Computed values

GGA-PBE run on alpha-Ti3Au finished: ν_H = 0.395, longitudinal sound speed in the polycrystalline material = 4.578 km/s, isotropic aggregate V_S = 1.911 km/s, Debye temperature from elastic constants = 250.7 K
WC run on α-elemental tin (Fd-3m) finished: ν_H = 0.286, Vickers hardness predicted by an empirical model = 3.170 GPa, longitudinal sound speed in the polycrystalline material = 3.552 km/s, isotropic aggregate V_S = 1.944 km/s, Debye temperature from elastic constants = 196.4 K [observed: Debye temperature 210 K (gray, calorimetric, low-temperature limit); Sn (I41/amd): longitudinal speed of sound 3.43 km/s, transverse speed of sound 1670 m/s, or 1.67 km/s (298 K, rolled); Sn (beta (white tin), I41/amd): Poisson's ratio 0.33; Sn (body-centred tetragonal, I41/amd): Knoop hardness 7 kgf/mm²]
GGA-PBEsol run on CsSrBr3 (Pm-3m), on the lattice of CsCaBr3 finished: ν_H = 0.345
r²SCAN run on dicopper oxide (Pn-3m) finished: ν_H = 0.476, longitudinal sound speed in the polycrystalline material = 4.662 km/s, isotropic aggregate V_S = 0.989 km/s, Debye temperature from elastic constants = 143.6 K [observed: Poisson's ratio 0.455 (Cu2O type, Hill average from single-crystal elastic constants, ultrasonic pulse), longitudinal speed of sound 4.5 km/s (single crystal), Debye temperature 182 K (298 K, from Debye-Waller factor, using heavy-atom mass only, X-ray diffraction)]
GGA-PBE run on fluorite hafnium dioxide finished: ν_H = 0.294, longitudinal sound speed in the polycrystalline material = 6.191 km/s, isotropic aggregate V_S = 3.343 km/s, Debye temperature from elastic constants = 503.8 K [observed: HfO2 (P21/c): Debye temperature 484 K (polycrystal, from elastic constants, from sonic-resonance elastic moduli); HfO2 (phase not stated): Poisson's ratio 0.2]
GGA-PBE run on cubic BaCl2 (Fm-3m) finished: ν_H = 0.324, longitudinal sound speed in the polycrystalline material = 3.615 km/s, isotropic aggregate V_S = 1.846 km/s, Debye temperature from elastic constants = 190.6 K
r²SCAN run on B2 caesium bromide finished: ν_H = 0.247, longitudinal sound speed in the polycrystalline material = 2.540 km/s, isotropic aggregate V_S = 1.472 km/s, Debye temperature from elastic constants = 141.7 K [observed: Poisson's ratio 0.263 (CsCl type, single crystal, 286 K, Hill average of single-crystal constants, ultrasonic pulse), longitudinal speed of sound 2.491 km/s (CsCl type, single crystal, 286 K, Hill average of single-crystal constants, ultrasonic pulse), transverse speed of sound 1.413 km/s (CsCl type, single crystal, 286 K, Hill average of single-crystal constants, ultrasonic pulse), Debye temperature 149 K (CsCl structure, 298 K, from elastic constants)]
GGA-PBEsol run on pyrite-type platinum diarsenide finished: ν_H = 0.255, longitudinal sound speed in the polycrystalline material = 5.098 km/s, isotropic aggregate V_S = 2.924 km/s, Debye temperature from elastic constants = 370.0 K [observed: Debye temperature 325 K (approximate)]
GGA-PBEsol run on L12 Ag3In finished: ν_H = 0.380, longitudinal sound speed in the polycrystalline material = 3.686 km/s, isotropic aggregate V_S = 1.620 km/s, Debye temperature from elastic constants = 208.8 K
GGA-PBEsol run on MgTaO3 (Pm-3m) finished: ν_H = 0.398
GFN1-xTB (tight binding) run on cubic BAs (F-43m) finished: ν_H = 0.179, Vickers hardness predicted by an empirical model = 19.48 GPa, longitudinal sound speed in the polycrystalline material = 7.779 km/s, isotropic aggregate V_S = 4.865 km/s, Debye temperature from elastic constants = 677.6 K [observed: Poisson's ratio 0.22 (cubic), Knoop hardness 19 GPa, Debye temperature 668 K (single crystal, calorimetric, low-temperature heat capacity)]
LDA run on InAlO3 (Pm-3m) finished: ν_H = 0.292, longitudinal sound speed in the polycrystalline material = 7.150 km/s, isotropic aggregate V_S = 3.872 km/s, Debye temperature from elastic constants = 604.3 K